Simulation summary

Within PBE0@PBE, PbNb2O6 in R3 is found to have a calculated smallest direct gap of 5.244 eV.
LaRhGe3 in I4mm was studied in r2SCAN, where its density equals 7.697 g/cm³, its mean distance to the nearest neighbour equals 2.590 Å, its lattice constant a equals 4.437 Å, its lattice constant c equals 10.08 Å and its mean distance from the Ge site to its first shell of neighbours equals 2.620 Å. In the lab, LaRhGe3 (I4mm) shows a = 4.42, c = 10.046 Å (300 K, neutron powder diffraction).